DFT results

Bi8In3Nb4BO28 [P2/m], nonmagnetic calculation
functional: hybrid DFT (HSE06)
calculated VBM–CBM gap: 3.1 eV

AlSb
functional: DFT (LDA)
shear modulus G: 30 GPa
Young's modulus E: 77 GPa
lab value: shear modulus 31.9 GPa, Young's modulus 83 GPa (polycrystal, 298 K)

NaBa3SbO6 [R-3c]
functional: r2SCAN+rVV10
calculated direct band gap: 3.86 eV

BaLa2ZnS5 [I4/mcm], (101) surface
functional: DFT (r2SCAN)
surface formation energy: 0.7 J m-2

Ba2CaSb2 [P21/c]
functional: r2SCAN+rVV10
D_calc: 4.49 g/cm3
decomposition energy ΔE_d (compound minus competing phases): 14 meV/atom
crystal binding energy relative to isolated atoms: 3.73 eV per atom

LuTiTaO6 [Pna21]
functional: DFT (r2SCAN)
magnetic moment per atom: 0.0 Bohr magnetons per atom

Ag2BiO3 [Pnn2], (112) surface
functional: r2SCAN+rVV10
remark: may be polar
surface formation energy: 0.9 J m-2

PrVO4 [I41/amd]
functional: DFT (r2SCAN)
depth of the electron polaron state below the conduction band minimum: 1.20 eV
E_ST (electron): 0.33 eV

CaMgGe2O6 [C2/c]
functional: hybrid DFT (HSE06)
calculated direct band gap: 5.29 eV
calculated energy gap including spin-orbit interaction: 5.17 eV

double perovskite La2MgSnO6
functional: DFT (r2SCAN)
DOS effective mass of electrons m_de: 0.68 m₀
hole DOS mass: 1.72 m₀
smallest splitting between the lowest and next conduction bands near the conduction band minimum: 0.47 eV
electron effective mass in the lightest direction: 0.58 m₀
m*_e along the heaviest axis: 0.84 m₀
energy separation between the CBM and the opposite-spin conduction band edge: 0.00 eV

La4As2O [I4/mmm]
functional: r2SCAN+rVV10
remark: the magnetic order is undecided
maximum magnetic moment on an individual atom: 0.10 μB
net magnetization: 0.07 T
magnitude of the spin polarization at the Fermi level: 32 %

ScMoO2 [C2/c]
functional: r2SCAN+U+rVV10
volume per atom: 14 Å^3/atom